Calculated properties

B4 Ir5 La2 (Fmmm), Co(Ir) (site 2 of 3), 1-in-15 replacement by HSE -> mean density of states in a window of roughly ±0.4 eV centred on EF 0.217 states/eV per atom
Ge1 Se1 (R3̄m), 2D slab, 1-layer by TPSS (remark: doubtful) -> VBM depth below vacuum 5.70 eV; vs measured: Ge1 Se1 (orthorhombic (GeS-type, Pnma)): ionisation energy = 5.47 eV (photoemission)
Fr1 O2 Y1 (P6₃/mmc), (112̄0) face, t_film = 5.3 Å by r²SCAN+D3(BJ) -> γ_surf 0.92 J m⁻²
Ag3 Pd1 (P6₃/mmc), neutral Pd(Ag), supercell size: 24 atoms, chemical potential limit: Pd-rich by AM05 (remark: doubtful: it includes the strain energy of another functional's geometry) -> defect formation enthalpy ΔHf 0.10 eV
Au3 Ca1 Zn3 (P6₃/m), (0001) face, t_film = 4.2 Å by HSE (remark: doubtful: it includes the strain energy of another functional's geometry) -> γ_surf 0.80 J m⁻²
Ag1 Cu1 Mn4 Pt2 (C222) by PBEsol+DMFT (remark: not the ground state) -> maximum long-time d-shell magnetic moment in the paramagnetic phase 3.884 μ_B, largest equal-time local magnetic moment of any d shell 3.981 μ_B
Pd2 Sc3 (P4/mmm) by vdW-DF3-opt2 (remark: doubtful: it includes the strain energy of another functional's geometry) -> ΔEf -0.71 eV/atom
Cl1 Li1 O2 (P4₂/ncm), 2D slab, thickness of 2 layers by r²SCAN+D3(BJ) -> electron affinity 1.97 eV
B4 Rh3 Sc1 (P6₃/m), Y(Sc), 1-in-4 replacement by r²SCAN -> unit-cell parameter a 7.723 Å, lattice parameter c 3.310 Å, ⟨d⟩ from the doped site to its 20 NNs 2.861 Å, relative change in volume per atom 1.502 %
Pb1 Po2 Sn1 (R3̄m), (112̄0) face, t_film = 6.9 Å by GGA-PBEsol -> work function 4.26 eV
Pt2NiSi4 (R-3m), neutral Si vacancy (9-fold site), 28-atom cell, from the pure elements by PET-OMAD-S (machine-learned potential) -> defect formation enthalpy ΔHf 2.05 eV
Ba1 Mg1 O2 (Pnma) by rigid-ion Morse (force field) (remark: without LO-TO splitting) -> top zone-centre optical mode 694 1/cm
Co3 N1 Rh1 (Pm3̄m), C(N), 1-in-8 replacement by PBEsol+DMFT -> maximum long-time d-shell magnetic moment in the paramagnetic phase 0.840 μ_B, largest equal-time local magnetic moment of any d shell 1.647 μ_B
Ge4 Sc1 Y1 (P2/c) by r²SCAN -> mean density of states in a window of roughly ±0.4 eV centred on EF 0.372 states/eV per atom
Al7 Co2 Fe2 (C2/m) by GGA-PBEsol -> magnetic moment per atom 0.18 μB per atom
N8 Sc5 Y3 (P2/m), neutral Sc(Y) (site 3 of 3), 32-site supercell, all Δμ = 0 relative to the elemental phases by HSE (remark: doubtful: it includes the strain energy of another functional's geometry) -> defect formation enthalpy ΔHf -0.49 eV
Ga2 Mn1 Ni3 (P3̄m1), (101̄0) face, t_film = 10.5 Å by r²SCAN -> magnetic moment per atom 0.77 μB per atom
cubic Laves phase ZrCo₂, Y(Zr), 1-in-8 replacement by r²SCAN -> mean density of states in a window of roughly ±0.4 eV centred on EF 1.204 states/eV per atom
Ni1 V1 (P4/mmm), (110) face, t_film = 10.6 Å by optB86b-vdW -> work function 4.49 eV
TiFe2Co5 (I4/mmm), neutral Co vacancy (14-fold site), 32-atom cell by GGA-PBEsol -> average outward displacement of the defect's nearest neighbors -0.006 Å, largest displacement of a host atom 0.055 Å
LaInPo2 (Amm2), (110) surface, 9.7 Å film by HISS+SOC -> VBM depth below vacuum 3.76 eV
Mo4 S5 Se2 Te1, neutral v(Mo) (next to 5 S and 1 Te) in a sheet, periodic cell with 36 atoms by r²SCAN+rVV10 (remark: doubtful: the moment doesn't fit the electron count, so bands are partly filled on this k-mesh) -> total magnetization of the cell 1.508 μ_B, highest spin magnetic moment among all atomic sites 0.300 μ_B
Cd1 Ge1 Mg4 S4 Te2 (Cm) by HSE -> calculated VBM–CBM gap 0.87 eV
Sc3Zr5N8 (R-3m) by HSE -> mean density of states in a window of roughly ±0.4 eV centred on EF 0.227 states/eV per atom
1T-TaS₂ (P3̄m1) by r²SCAN+D3(BJ) -> unit-cell parameter a 3.363 Å, lattice parameter c 5.926 Å; vs measured: a = 3.365, c = 5.853 Å (1T, subcell, modified by charge density waves)
Al3 As1 Sb2 (P6₃mc), neutral v(Al) (next to 3 As and 1 Sb), periodic cell with 48 atoms by DD-RSH-CAM (remark: doubtful: the run may have ended in a false, metastable or unconverged electronic or spin state) -> calculated largest spacing between adjacent energy levels near the Fermi level 0.555 eV, calculated E_LUMO − E_HOMO 0.000 eV, total magnetization of the cell 0.500 μ_B, highest spin magnetic moment among all atomic sites 0.033 μ_B
L12 Pt₃Sn, W(Sn), 1-in-8 replacement by mBEEF (remark: doubtful: it includes the strain energy of another functional's geometry) -> energy of substitution 1.09 eV
Ru6 Ti5 W1 (Immm) by r²SCAN -> ΔEf -0.66 eV/atom
Ag1 Ca2 Pd3 (R3̄m), Y(Ca), x_Y = 25% by BLYP -> mean density of states in a window of roughly ±0.4 eV centred on EF 0.406 states/eV per atom
F5 Rb2 Sb1 (Cmcm), (001) face, t_film = 13.6 Å by HISS+SOC -> calculated Eg (direct) 6.240 eV
C4 Hf5 N2 Ta1 (P3̄m1), Na(Hf) (site 3 of 3), 1-in-15 replacement by r²SCAN+D3(BJ)-ATM -> mean density of states in a window of roughly ±0.4 eV centred on EF 0.179 states/eV per atom
Ca1 O6 S2 (R3), 2D slab, thickness of 2 layers by r²SCAN+D3(BJ) -> cleavage energy 0.15 J m⁻²